[HSE06@PBE] monoclinic Cl16Ga4Hg11P4 (C2/m): computed energy gap = 2.90 eV
[PBE0] monoclinic AlCu2GaO4 (C2/m): computed energy gap = 3.49 eV [observed: CuAl0.5Ga0.5O2 (alloy, R-3m): band gap = 2.84 eV (optical absorption)]
[PBE+D3(BJ)] CuSnO2, sheet: computed energy gap = 0.00 eV
[PBE] trigonal Bi2CaMg2 (P-3m1), -4.5% [11-20] uniaxial strain, lateral dimensions fixed: computed energy gap = 0.52 eV
[WC] hexagonal Pt5Y (P6/mmm): computed energy gap = 0.00 eV
[PBE] orthorhombic N4Ti3Zr (Cmmm), ε_biax = +1.6% in the (001) plane: computed energy gap = 0.00 eV
[LDA] HfO2 (Pca21): computed energy gap = 4.17 eV [observed: HfO2 (phase not stated): band gap = 5.68 eV]
[LDA] monoclinic CoNi3Si4 (Pm), ε_biax = +3% in the (100) plane: computed energy gap = 0.00 eV
[PBE] tetragonal O6SnSr2Zr (P4/mmm), external pressure of 9 GPa: computed energy gap = 2.98 eV
[WC] monoclinic AlIn3N4 (C2/m), uniaxially strained by +2% along [010]: computed energy gap = 0.36 eV
[PBE0] Ge2SnTiO6 (P4/mmm): computed energy gap = 3.57 eV
[HSE06] trigonal BrPZn2 (P3m1): computed energy gap = 0.49 eV
[HSE06] macedonite (O3PbTi), ε_biax = +1.2% in the (100) plane: computed energy gap = 2.91 eV
[GFN1-xTB (tight binding)] orthorhombic S8VW3 (Imm2): computed energy gap = 0.00 eV
[HSE06@PBE] AlBN2 (P3m1), +2% biaxial strain in the (0001) plane: computed energy gap = 5.79 eV
[PW91] HfSnO4 (P4/nbm): computed energy gap = 3.04 eV